1. InGeSiP (#31): a fit to the RPA's screening (on r2SCAN's bands) screening parameter μ 1.20 Å⁻¹
2. Mg$_{3}$N$_{2}$ (magnesium nitride) (#60), (100)-oriented surface: r²SCAN E$_{vac}$ − E$_{VBM}$ 4.41 eV
3. SnSb$_{2}$Te$_{4}$ (0001) surface (#166): r2SCAN+rVV10 E$_{vac}$ − E$_{VBM}$ 5.07 eV
4. LiAuGe$_{2}$Cl$_{6}$ (#205): DD-r2SCANH with spin-orbit coupling bandgap difference (lowest direct − fundamental, DD-r2SCANH) 0.00 eV
5. AlBO$_{3}$ (aluminum orthoborate) (#15): r²SCAN compression modulus 85 GPa [experiment: AlBO3 (R-3c): bulk modulus = 207.2 GPa (synchrotron powder XRD in a diamond anvil cell at room temperature)]
6. Sc$_{3}$CoGa$_{2}$Al$_{9}$ (#123), spin-orbit: if heavy: phonons alone in r2SCAN, at 300 K phonon contribution to the electrical resistivity at room temperature at the r2SCAN level, with any spin-orbit coupling (SOC) correction included 14.35 μΩ cm, electronic mean free path ℓ at room temperature from r²SCAN, with any spin–orbit coupling correction included 13.5 nm
7. Cu$_{13}$Al$_{3}$ (#38): r²SCAN mean atomic volume 12.0 A^3/atom
8. Cu$_{2}$HgTiSe$_{4}$ (#111), temperature: 600, bands: hse06, carriers: holes, doping: 19: perturbation theory (r2SCAN) high-frequency dielectric constant used as input to AMSET 7.4
9. Ba$_{6}$Ni$_{5}$O$_{15}$ (#155), temperature: 300: r2SCAN+U (remark: without scattering by spins) r2SCAN+U Boltzmann-transport lattice thermal conductivity κ$_{l}$ along the highest-κ direction at room temperature 2.58 W m-1 K-1, directionally averaged isotopically pure lattice thermal conductivity κ$_{lat}$ at room temperature from the Boltzmann transport equation with r²SCAN+U 2.15 W m-1 K-1, a-axis lattice thermal conductivity κ$_{lat}$ at room temperature (r2SCAN+U, phonon BTE) 1.93 W m-1 K-1, b-axis lattice thermal conductivity κ$_{l}$ at room temperature from Boltzmann transport theory at the r²SCAN+U level 1.93 W m-1 K-1, κ$_{ph}$ ∥ c (300 K, BTE, r2SCAN with Hubbard U) 2.58 W m-1 K-1
10. LaY$_{3}$Rh$_{3}$PtSbTe$_{3}$ (11$\bar{2}$0) surface (#186): r2SCAN+rVV10 surface energy 1.18 J/m²
11. CoNiSi4 (R-3m), spin-orbit: if heavy: anisotropic Eliashberg theory in r2SCAN anisotropic Eliashberg T$_{c}$ (r2SCAN, with any spin-orbit correction) 0.0 K
12. Ti$_{2}$WTl (#225): r2SCAN, intrinsic part, bands filled at 300 K spin-Hall conductivity (SHC) at the r²SCAN level 278 ħ/e S/cm, r2SCAN spin Hall conductivity with spin polarization parallel to the spin current 0 ħ/e S/cm
13. ordered SnTe$_{0.5}$S$_{0.5}$ (#31): r²SCAN ε$_{∞}$ (polaron model input) 14.27, static relative permittivity ε$_{s}$ entering the polaron model 25.8, mean longitudinal optical phonon energy ħω_LO 23 meV
14. LiBaSn (P63/mmc): r²SCAN ρ 4.36 g/cm3, crystal binding energy relative to isolated atoms 2.84 eV/atom, density of states at the Fermi level 0.547 per eV per atom
15. Ti3CrCu3HoO12 (R-3), temperature: 300: HSE proportion of heat-carrying phonon scattering due to 4-phonon interactions at room temperature (Peierls-Boltzmann equation, HSE06 hybrid functional) 16.0 %, phonon mean free path at which the normalized cumulative κ$_{L}$ reaches 0.5 (BTE with HSE06, T = 300 K) 3.4 nm
16. HoCo2NiB2 (Cmmm): r²SCAN ρ 9.38 g/cm3, energy relative to the most stable decomposition products 18 meV per atom, density of states at the Fermi level 0.22 per eV per atom
17. Ca$_{6}$CSb$_{2}$O (#225): r²SCAN enthalpy of formation -1.31 eV/atom
18. CsLiYTe$_{3}$ (#63): r²SCAN width of the transparency window above the lowest plasmon 1.09 eV, energy width of the hyperbolic regime 0.18 eV, C* value in CIELAB colour space 16, lightness L* 41, a* 1, b* color value (+ yellow, − blue) -16
19. CuHgTeBr (#51): HSE06+D3 enthalpy of formation -0.29 eV/atom
20. W$_{8}$N (#42): r²SCAN elastic shear modulus 164 GPa, modulus of elasticity in tension 422 GPa
21. ScZr3Be2B6 (P6/mmm): r²SCAN compression modulus 193 GPa
22. Rb$_{2}$KAg$_{9}$Au$_{6}$ (11$\bar{2}$3) surface (#191): r²SCAN surface energy 0.68 J/m²
23. BaCd$_{17}$Pb (#160): anisotropic Eliashberg theory in r2SCAN anisotropic Migdal–Eliashberg critical temperature T$_{c}$ calculated with r²SCAN 2.3 K
24. MgSn2O5 (C2/c): HSE06, with r2SCAN's spin-orbit correction theoretical absorber energy bandgap (E$_{g}$) in the photodiode 3.91 eV